{"formula": "triclinic Fe9O10", "sg": "P-1, No. 2", "xc": "hybrid DFT (HSE06)", "largest atomic moment [μB]": 3.94, "magnetisation [T]": 0.00, "lead of parallel spins over the best other order [meV per magnetic atom]": -33, "experimental value": "Fe0.9O (alloy, Fm-3m): saturation magnetisation = 0.251 T (298 K, anomalous ferromagnetic-like off-stoichiometric sputtered film, antiferromagnetic in bulk, SQUID magnetometry)"}
{"formula": "orthorhombic YMn2B6", "sg": "Immm, No. 71", "xc": "DFT (r2SCAN)", "largest atomic moment [μB]": 1.96, "magnetisation [T]": 0.00, "size of the spin polarisation at Fermi level [%]": 0.00, "lead of parallel spins over the best other order [meV per magnetic atom]": -134}
{"formula": "pyrochlore gadolinium hafnate", "xc": "DFT (r2SCAN)", "largest atomic moment [μB]": 6.86, "magnetisation [T]": 0.00, "lead of parallel spins over the best other order [meV per magnetic atom]": -2}
{"formula": "cubic MnNi6Ge", "sg": "Fm-3m, No. 225", "xc": "DFT (r2SCAN)", "largest atomic moment [μB]": 3.55, "magnetisation [T]": 0.84, "size of the spin polarisation at Fermi level [%]": 23, "lead of parallel spins over the best other order [meV per magnetic atom]": 38}
{"formula": "monoclinic Zr5As2Te4", "sg": "C2/m, No. 12", "xc": "DFT (r2SCAN)", "remark": "the magnetic order is undecided", "largest atomic moment [μB]": 0.20, "magnetisation [T]": 0.02, "size of the spin polarisation at Fermi level [%]": 13, "lead of parallel spins over the best other order [meV per magnetic atom]": 4}
{"formula": "antiperovskite manganese copper nitride", "sg": "Pm-3m, No. 221", "xc": "DFT (r2SCAN)", "remark": "the magnetic order is undecided", "largest atomic moment [μB]": 3.18, "magnetisation [T]": 2.04, "size of the spin polarisation at Fermi level [%]": 6, "lead of parallel spins over the best other order [meV per magnetic atom]": 2, "experimental value": "Mn3CuN (tetragonal, P4/mmm): ordered moment = 2.85 μB (for Mn, Mn I and II sites, approximate)"}
{"formula": "orthorhombic CuNiMnO4", "sg": "Imma, No. 74", "xc": "r2SCAN+U", "largest atomic moment [μB]": 2.75, "magnetisation [T]": 0.66, "size of the spin polarisation at Fermi level [%]": 100, "lead of parallel spins over the best other order [meV per magnetic atom]": 9}
{"formula": "rhombohedral LiCr(CO3)2", "sg": "R-3, No. 148", "xc": "r2SCAN+U", "remark": "the magnetic order is undecided", "largest atomic moment [μB]": 2.48, "magnetisation [T]": 0.39, "lead of parallel spins over the best other order [meV per magnetic atom]": 0.0}
{"formula": "La2O", "sg": "R-3m", "xc": "r2SCAN+rVV10", "remark": "the magnetic order is undecided", "largest atomic moment [μB]": 0.02, "magnetisation [T]": 0.03, "size of the spin polarisation at Fermi level [%]": 11}
{"formula": "orthorhombic La2CuAg", "sg": "Amm2, No. 38", "xc": "DFT (r2SCAN)", "remark": "the magnetic order is undecided", "largest atomic moment [μB]": 0.06, "magnetisation [T]": 0.04, "size of the spin polarisation at Fermi level [%]": 8}
{"formula": "LiNbO3-type LiUO3", "xc": "r2SCAN+U", "largest atomic moment [μB]": 0.93, "magnetisation [T]": 0.00, "lead of parallel spins over the best other order [meV per magnetic atom]": -7}
{"formula": "cubic AlTi4Se8", "sg": "F-43m, No. 216", "xc": "DFT (r2SCAN)", "largest atomic moment [μB]": 0.57, "magnetisation [T]": 0.00, "size of the spin polarisation at Fermi level [%]": 0.00, "lead of parallel spins over the best other order [meV per magnetic atom]": -9}
{"formula": "tetragonal Ba2LaCu2NbO8", "sg": "I4/mcm, No. 140", "xc": "PBE0", "largest atomic moment [μB]": 0.68, "magnetisation [T]": 0.00, "lead of parallel spins over the best other order [meV per magnetic atom]": -136}
{"formula": "orthorhombic La4CoSn8", "sg": "Pmm2, No. 25", "xc": "DFT (r2SCAN)", "largest atomic moment [μB]": 1.35, "magnetisation [T]": 0.00, "size of the spin polarisation at Fermi level [%]": 0.00}
{"formula": "α-sodium manganese dioxide", "sg": "C2/m, No. 12", "xc": "r2SCAN+U", "largest atomic moment [μB]": 3.32, "magnetisation [T]": 0.00, "lead of parallel spins over the best other order [meV per magnetic atom]": -48, "experimental value": "ordered moment = 2.92 μB (for Mn)"}
{"formula": "Cr2F5", "sg": "C2/c", "xc": "DFT (r2SCAN)", "largest atomic moment [μB]": 3.04, "magnetisation [T]": 0.00, "lead of parallel spins over the best other order [meV per magnetic atom]": -12, "experimental value": "ordered moment = 3.59 μB (for Cr, the larger of two sites', assigned to Cr²⁺, at 2 K, by neutron diffraction, on a powder)"}
{"formula": "VWO4", "sg": "C2/m", "xc": "r2SCAN+U", "largest atomic moment [μB]": 1.48, "magnetisation [T]": 0.00, "lead of parallel spins over the best other order [meV per magnetic atom]": -12}
{"formula": "YCo3Ni2", "sg": "Cmmm", "xc": "DFT (r2SCAN)", "largest atomic moment [μB]": 1.87, "magnetisation [T]": 0.78, "size of the spin polarisation at Fermi level [%]": 65, "lead of parallel spins over the best other order [meV per magnetic atom]": 31}
{"formula": "UCo2Ga", "sg": "P63/mmc", "xc": "DFT (r2SCAN)", "largest atomic moment [μB]": 1.73, "magnetisation [T]": 0.06, "size of the spin polarisation at Fermi level [%]": 52}
{"formula": "Mn3Co3Ga2", "sg": "Pmmm", "xc": "DFT (r2SCAN)", "largest atomic moment [μB]": 3.58, "magnetisation [T]": 1.75, "size of the spin polarisation at Fermi level [%]": 20, "lead of parallel spins over the best other order [meV per magnetic atom]": 4}
{"formula": "Sc5Ge2", "sg": "C2/c", "xc": "DFT (r2SCAN)", "remark": "the magnetic order is undecided", "largest atomic moment [μB]": 0.30, "magnetisation [T]": 0.00, "size of the spin polarisation at Fermi level [%]": 0.00, "lead of parallel spins over the best other order [meV per magnetic atom]": -3}
{"formula": "VFeCo4Ga2", "sg": "R-3m", "xc": "DFT (r2SCAN)", "remark": "the magnetic order is undecided", "largest atomic moment [μB]": 3.08, "magnetisation [T]": 0.00, "size of the spin polarisation at Fermi level [%]": 0.00, "lead of parallel spins over the best other order [meV per magnetic atom]": -1}
{"formula": "tetragonal SnMoO4", "sg": "I41md, No. 109", "xc": "DFT (r2SCAN)", "largest atomic moment [μB]": 1.13, "magnetisation [T]": 0.33, "size of the spin polarisation at Fermi level [%]": 100, "lead of parallel spins over the best other order [meV per magnetic atom]": 17}
{"formula": "LiNb2O5", "sg": "Cmcm", "xc": "hybrid DFT (HSE06)", "largest atomic moment [μB]": 0.16, "magnetisation [T]": 0.00}
{"formula": "monoclinic HgCrTeO6", "sg": "C2/c, No. 15", "xc": "DFT (r2SCAN)", "largest atomic moment [μB]": 1.65, "magnetisation [T]": 0.00, "lead of parallel spins over the best other order [meV per magnetic atom]": -5}
{"formula": "orthorhombic Mn2Pd5Zn", "sg": "Pbam, No. 55", "xc": "DFT (r2SCAN)", "largest atomic moment [μB]": 4.15, "magnetisation [T]": 0.89, "size of the spin polarisation at Fermi level [%]": 8, "lead of parallel spins over the best other order [meV per magnetic atom]": 47}
{"formula": "orthorhombic CaFeOSe", "sg": "Pnma, No. 62", "xc": "r2SCANh", "largest atomic moment [μB]": 3.14, "magnetisation [T]": 0.00, "lead of parallel spins over the best other order [meV per magnetic atom]": -90, "experimental value": "CaFeOSe (Cmc21): ordered moment = 3.52 μB (for Fe, 5 K, powder neutron diffraction)"}
{"formula": "orthorhombic Na3MoO4", "sg": "Pmn21, No. 31", "xc": "r2SCAN+U", "remark": "the magnetic order is undecided", "largest atomic moment [μB]": 0.44, "magnetisation [T]": 0.09, "lead of parallel spins over the best other order [meV per magnetic atom]": 0.0}
{"formula": "trigonal FeCo5", "sg": "P-3m1, No. 164", "xc": "DFT (r2SCAN)", "largest atomic moment [μB]": 2.97, "magnetisation [T]": 2.17, "size of the spin polarisation at Fermi level [%]": 65, "lead of parallel spins over the best other order [meV per magnetic atom]": 189}
{"formula": "tetragonal AgUF6", "sg": "P42/m, No. 84", "xc": "r2SCAN+U", "largest atomic moment [μB]": 0.89, "magnetisation [T]": 0.00, "lead of parallel spins over the best other order [meV per magnetic atom]": -2}
{"formula": "monoclinic La2Fe2Si2N", "sg": "C2/m, No. 12", "xc": "DFT (r2SCAN)", "largest atomic moment [μB]": 2.03, "magnetisation [T]": 0.00, "size of the spin polarisation at Fermi level [%]": 0.00, "lead of parallel spins over the best other order [meV per magnetic atom]": -199}
{"formula": "Ti4ZnBi2", "sg": "I4/mcm", "xc": "r2SCAN+rVV10", "largest atomic moment [μB]": 0.90, "magnetisation [T]": 0.40, "size of the spin polarisation at Fermi level [%]": 29, "lead of parallel spins over the best other order [meV per magnetic atom]": 13}